We ran GGA-PBEsol on TiSiC$_{2}$ (space group P3m1, #156) (+2.25% uniaxial strain along [11-20]) and found that its V/N is 12 A^3/atom.

When BN (space group F-43m) is calculated with WC, the V/N is 6 A^3/atom. Measurements on BN (F-43m) find a volume of 5.91 Å³/atom (diffraction).

We ran GGA-PBEsol on B2PSb (space group P-4m2) (at 6 GPa) and found that its V/N is 14 A^3/atom.

When face-centered cubic Cd is calculated with GGA-PBEsol, the V/N is 21 A^3/atom. In the lab, Cd (P63/mmc) shows a volume of 21.59 Å³/atom (diffraction).

When Pt (space group Fm$\bar{3}$m, #225) (+3% biaxial strain in the (001) plane) is calculated with GGA-PBE, the V/N is 16 A^3/atom. As measured, unstrained Pt (Fm-3m) has a volume of 15.09 Å³/atom (diffraction).

We ran r²SCAN+D3(BJ) on ordered ZnS$_{0.5}$Se$_{0.5}$ (space group P$\bar{4}$m2, #115) (+3% biaxial strain in the (001) plane) and found that its V/N is 21 A^3/atom.

When rock-salt CaTe (space group Fm-3m) is calculated with GGA-PBE, the V/N is 33 A^3/atom. In experiments on CaTe (Fm-3m), the volume is 31.93 Å³/atom (diffraction).

When BAlP$_{2}$ (space group R3m, #160) is calculated with PBE+D3(BJ), the V/N is 16 A^3/atom.

When 2H-SiC (space group P6$_{3}$mc, #186) (started as wurtzite) is calculated with GFN1-xTB (tight binding), the V/N is 11 A^3/atom. When SiC (P63mc) is measured, the volume is 10.34 Å³/atom (diffraction).

When CdMgS2 (space group P3m1) is calculated with r2SCAN meta-GGA, the V/N is 24 A^3/atom.

We ran GGA-PBEsol on KO$_{3}$Br (space group R3m, #160) (at 3 GPa) and found that its V/N is 15 A^3/atom. As measured, KO3Br (R3m) at ambient pressure has a volume of 16.95 Å³/atom (diffraction).

We ran PET-OMat-S (machine-learned potential) on CuPt-ordered In$_{0.5}$Ga$_{0.5}$P (space group R3m, #160) and found that its V/N is 24 A^3/atom.